Simulation summary

GGA-PBE run on ordered Si₀.₅Ge₀.₅ [P3m1, #156] finished: theoretical band gap Eg = 0.38 eV [experiment: Si0.5Ge0.5 (alloy, amorphous): optical gap 1.45 eV (film, hydrogenated a-Si,Ge:H, about 50 at.% Ge, glow discharge, Tauc plot)]
r2SCAN+D3(BJ) run on zinc metastannate [R3m, #160] finished: theoretical band gap Eg = 0.43 eV [experiment: ZnSnO3 (R-3): band gap 3.7 eV (powder, optical absorption)]
AM05 run on cubic cesium lead bromide [Pm3̄m, #221], under biaxial strain of +0.75% in the (001) plane finished: atomic volume = 42.7 A^3/atom [experiment: unstrained CsPbBr3 (Pm-3m): volume 40.45 Å³/atom (diffraction)]
CHGNet 0.3.0 (machine-learned potential) run on B1 neodymium monosulfide, uniaxially strained by -2.4% along [001] finished: atomic volume = 23.4 A^3/atom [experiment: unstrained NdS (Fm-3m): volume 22.92 Å³/atom (diffraction)]
PBE+D3(BJ) run on 1T-SSeSn, under biaxial strain of -1.5% in the (0001) plane finished: minimum optical phonon frequency ω_min at the Γ point (imaginary modes negative) = 143.1 cm^-1
DFT-LDA run on Ga₂Sb₂Se₃Te₃ [Cm, #8] finished: ΔHf = -0.17 eV per atom
GGA-PBEsol run on Ca₂H₄MgO₁₀P₂ [P1̄, #2], under biaxial strain of +2% in the (001) plane finished: longest Ca bond length in the first coordination shell = 2.759 Å, out-of-plane strain normal to (001) = -1.222 %
r²SCAN run on double perovskite Ba₂CoMoO₆ finished: atomic volume = 13.1 A^3/atom [experiment: volume 13.22 Å³/atom (diffraction)]